DFT results

According to PBE+D3(BJ), Bi1 Sb1 Te3 [Pmc2_1] (+0.8% equibiaxial strain in (001)) has a CBM effective mass of 0.10 m_0.
At the PBE+D3 level, Ba1 Ca1 Mg4 P4 [P2/m] (+2% equibiaxial strain in (100)) shows a CBM effective mass of 0.34 m_0.
In the lab, I1 K1 (NaCl structure, Fm-3m) at ambient pressure shows an electron mass of 0.398 m_e (band mass, not polaron mass). According to DFT-LDA, I1 K1 [Fm-3m] (under 1.5 GPa) has a CBM effective mass of 0.29 m_0.
At the GGA-PBEsol level, Al1 As1 In2 P2 [P3m1] shows a CBM effective mass of 0.07 m_0.
At the GGA-PBE level, Hf1 O6 Si2 [C222] shows a CBM effective mass of 0.58 m_0.
At the rVV10 level, Pb3 S2 Se1 Sn3 Te3 [Cm] (remark: doubtful: the gap is so narrow that the bands may be inverted) shows a CBM effective mass of 0.13 m_0.
According to GGA-PBE, Ag1 Al5 S8 [F-43m] has a CBM effective mass of 0.21 m_0.
At the GGA-PBEsol level, Al2 La1 Se6 Y1 [R32] shows a CBM effective mass of 0.78 m_0.
According to DFT-LDA, Cl1 Ge2 N1 [Pmn2_1] has a CBM effective mass of 0.23 m_0.
According to PBE+D3(BJ), K2 O3 Pb1 Sn1 [C2] (remark: doubtful) has a CBM effective mass of 0.48 m_0.
At the GGA-PBEsol level, Cd4 S3 Se3 Zn2 [P3m1] (sheared by +1.5% between the [11-20] and [0001] axes) shows a CBM effective mass of 0.09 m_0.
According to GGA-PBEsol, Ba3 O9 Sn2 Zr1 [P4/mmm] has a CBM effective mass of 0.25 m_0.
At the RPBE level, LiLaTi2O6 [I-42m] (at 3 GPa) (remark: doubtful) shows a CBM effective mass of 0.75 m_0.
Experimentally, CdSe (F-43m) has an electron mass of 0.119 m_e (film, doped, 10.5 nm, 4.2 K, cyclotron resonance). At the GGA-PBEsol level, zinc-blende CdSe [F-43m] shows a CBM effective mass of 0.05 m_0.
At the GGA-PBEsol level, Mo1 O9 W2 [Cmmm] (-1.5% equibiaxial strain in (010)) (remark: doubtful: the gap is so narrow that the bands may be inverted) shows a CBM effective mass of 0.22 m_0.
At the GGA-PBEsol level, F2 I1 K1 [R-3m] shows a CBM effective mass of 2.14 m_0.
At the GGA-PBE level, YIn2AlN4 [Pm] shows a CBM effective mass of 0.15 m_0.
According to revPBE, Ag1 Br2 Cu1 [R3m] has a CBM effective mass of 0.22 m_0.
At the DFT-LDA level, Al4 As2 P1 Sb1 [R3m] shows a CBM effective mass of 0.34 m_0.
At the PBE+D3(BJ) level, Mo1 S2 Se2 W1 [Pm] (-3% equibiaxial strain in (001)) (remark: doubtful) shows a CBM effective mass of 0.46 m_0.
According to GGA-PBE, AlBP2 [P3m1] has a CBM effective mass of 0.43 m_0.
According to GGA-PBEsol, HfSnN2F2 [P-4m2] has a CBM effective mass of 0.34 m_0.
At the DFT-LDA level, Hf2 O8 Ti1 Zr1 [Pmm2] (+2% equibiaxial strain in (001)) shows a CBM effective mass of 1.25 m_0.
At the DFT-LDA level, Sn2Ge2SeS2Te [Pm] (+0.8% uniaxial strain along [001]) shows a CBM effective mass of 0.45 m_0.
At the r2SCAN meta-GGA level, O6 Pb2 Ti1 Zr1 [Fm-3m] (remark: doubtful) shows a CBM effective mass of 0.78 m_0.
At the GGA-PBE level, α-LiAlO2 [R-3m] (at 6 GPa) shows a CBM effective mass of 0.53 m_0.
According to GLLB-SC, ScGa2AlN4 [P-42m] (+1% biaxial strain in the (001) plane) has a CBM effective mass of 0.27 m_0.
At the GGA-PBE level, S3 Se1 W2 [P3m1] (+1% uniaxial strain parallel to [11-20]) (remark: doubtful) shows a CBM effective mass of 0.51 m_0.
At the GGA-PBE level, cubic perovskite SrHfO3 shows a CBM effective mass of 0.48 m_0.
At the GGA-PBEsol level, MgZnO2 [R-3m] (+2.4% uniaxial strain along [0001], other dimensions held) shows a CBM effective mass of 0.25 m_0.
At the PBE+D3(BJ) level, In2 S1 Se1 [P2_1/m] shows a CBM effective mass of 0.25 m_0.
According to revPBE, Ga1 N2 Sc1 [P3m1] (under 5 GPa) has a CBM effective mass of 0.23 m_0.